Within PBE0@PBE, GeZr2SiO8 in I-4, #82 is found to have a calculated smallest direct gap of 7.111 eV. KAlMo2O8 in P-3m1 (+1.2% biaxial strain in the (0001) plane) was studied in HSE06@PBE, where its calculated smallest direct gap equals 5.655 eV. HfTi3O8 in P2 (+0.75% biaxial strain in the (001) plane) was studied in GFN1-xTB (tight binding), where its calculated smallest direct gap equals 1.825 eV. InGaZnO4 in R3m, #160 (+1.5% biaxial strain in the (0001) plane, other dimensions held) was studied in HSE03, where its calculated smallest direct gap equals 2.444 eV. Experimentally, unstrained InGaZnO4 (R-3m) has a band gap of 3.27 eV (powder, optical gap). GeHf3O8 in R3m, #160 was studied in HSE06@PBE, where its calculated smallest direct gap equals 6.088 eV. Within DFT-LDA, ordered Ge0.75Si0.25 in P-6m2, #187 (remark: doubtful: the gap is so narrow that the bands may be crossed or inverted) is found to have a calculated smallest direct gap of 0.078 eV. LiAlS2 in P3m1 was studied in PBE0, where its calculated smallest direct gap equals 3.256 eV. Within GW (G0W0 from PBE), corundum (Al2O3) (-1.2% biaxial strain in the (0001) plane) is found to have a calculated smallest direct gap of 8.827 eV. Experimentally, unstrained Al2O3 (α, R-3c) has a band gap of 8.7 eV (single crystal). Within PBE0@PBE, Cd2ZnSe3 in I-4m2 is found to have a calculated smallest direct gap of 2.155 eV. Measurements on Cd2ZnSe3 (alloy, P63mc) find a band gap of 1.99 eV (295 K, photoluminescence). Within HSE06@PBE, alpha-Ge3N4 (-1% uniaxial strain along [0001]) is found to have a calculated smallest direct gap of 3.425 eV. Sr3HfTiO7 in I4mm (+2.4% biaxial strain in the (001) plane, other dimensions held) was studied in PBE0, where its calculated smallest direct gap equals 4.329 eV. Cs4SnS4 in P-43m, #215 (-0.75% uniaxial strain along [110]) was studied in HSE06@PBE, where its calculated smallest direct gap equals 3.208 eV. Within DFT (PBEsol), Sc2GaN3 in C2/m, #12 is found to have a calculated smallest direct gap of 1.061 eV. An atomically thin sheet of ordered MoSe0.5S1.5 (+1.6% uniaxial strain along a shortest lattice vector, other dimensions held) was studied in DFT (PBE), where its calculated smallest direct gap equals 1.670 eV. Within DFT-LDA, AlSb in F-43m (+3% biaxial strain in the (001) plane) is found to have a calculated smallest direct gap of 1.100 eV. In the lab, unstrained AlSb (F-43m) shows a smallest direct gap of 2.15 eV. Within HSE06@PBE, anhydrite (CaSO4) in Cmcm (-2.4% biaxial strain in the (001) plane) is found to have a calculated smallest direct gap of 8.903 eV. ordered Hf0.25Zr0.75O2 in C222, #21 (+2.25% biaxial strain in the (001) plane, other dimensions held) was studied in HSE06 hybrid DFT, where its calculated smallest direct gap equals 5.550 eV. Ba2ZrTiO6 in Fm-3m, #225 was studied in HSEsol, where its calculated smallest direct gap equals 3.709 eV. BN in P-6m2 was studied in GW (G0W0 from PBE), where its calculated smallest direct gap equals 6.109 eV. As measured, BN (hexagonal (h-BN), P63/mmc) has a smallest direct gap of 6.4 eV (film, 300 K, photocurrent spectroscopy). Sn2GeSiO8 in Pm, #6 (-1.5% biaxial strain in the (001) plane) was studied in DFT (PBEsol), where its calculated smallest direct gap equals 1.679 eV. ZnCdSn2O6 in R3, #146 was studied in HSE06@PBE, where its calculated smallest direct gap equals 2.755 eV. CsPbBr2I in Amm2 was studied in HSE06@PBE, where its calculated smallest direct gap equals 2.100 eV. Within DFT-LDA, GaAlO3 in Cm, #8 is found to have a calculated smallest direct gap of 3.499 eV. When GaAlO3 (alloy, R-3c) is measured, the band gap is 6.45 eV (film, XPS energy-loss onset). Within PBE0@PBE, BeGeAs2 in I-42d, #122 is found to have a calculated smallest direct gap of 2.300 eV.